SnTiO3 (No. 2), Bi atom occupying a Sn lattice site, 1 in 6 by HSE06 -> computed widest band gap in the vicinity of the Fermi level 1.556 eV, computed energy of the lowest unoccupied state relative to the highest occupied state 1.472 eV, total spin magnetic moment of the cell 1 μ_B, largest local spin magnetic moment μ_spin 0.687 μ_B; vs experiment: undoped SnTiO3 (R-3): band gap = 1.82 eV (powder, diffuse reflectance)
Ca2MnSbO6 (No. 12), neutral O-site vacancy (3-fold site), 40-atom cell by PBEsol (remark: not the ground state) -> computed widest band gap in the vicinity of the Fermi level 0.294 eV, computed energy of the lowest unoccupied state relative to the highest occupied state 0.294 eV